DFT results

[MACE-MPA-0 (machine-learned potential)] AlV2C MAX phase: volume = 12.1 Å³ per atom
[MACE-MPA-0 (machine-learned potential)] rhombohedral ScN (space group R3m): volume = 14.6 Å³ per atom [observed: ScN (Fm-3m): volume = 10.94 Å³/atom (diffraction)]
[HISS] tetragonal NiPt3Mn4 (space group P4/mmm): volume = 14.8 Å³ per atom
[HSE12] TaRhPdAg (space group Pmmm): volume = 15.5 Å³ per atom
[HISS] Ge6SiC (space group P3m1), +0.75% biaxial strain in the (0001) plane: volume = 19.6 Å³ per atom
[MS2] cubic SnTiBa2O6 (space group Fm-3m): volume = 13.4 Å³ per atom
[r2SCAN+rVV10] monoclinic Zn3Sn3Te5Se (space group Cm): volume = 31.6 Å³ per atom
[DFT-PBEsol] monoclinic PtCaAs2O8 (space group C2/m): volume = 13.0 Å³ per atom
[DFT-HSE06] tetragonal Ga2LaGe2 (space group I4/mmm): volume = 21.3 Å³ per atom
[OFR2] orthorhombic B3PAsSb (space group Imm2), at 3 GPa: volume = 14.1 Å³ per atom
[DFT-r2SCAN] tetragonal GaK4Br5 (space group I4), +3% biaxial strain in the (001) plane: volume = 37.1 Å³ per atom
[DFT-r2SCAN] scheelite-type ZrGeO4, -0.75% biaxial strain in the (001) plane: volume = 10.4 Å³ per atom [observed: unstrained ZrGeO4 (I41/a): volume = 10.41 Å³/atom (diffraction)]
[DFT-r2SCAN] tetragonal ZnLuNO (space group P4/mmm): volume = 11.9 Å³ per atom
[DFT-HSE06] tetragonal CuAuCa4 (space group I422), -1% biaxial strain in the (001) plane: volume = 29.7 Å³ per atom
[MACE-MPA-0 (machine-learned potential)] hexagonal Al3Li2NiY3 (space group P-62m): volume = 20.4 Å³ per atom
[DFT-r2SCAN] orthorhombic ZnPdRhAl (space group Imm2): volume = 13.6 Å³ per atom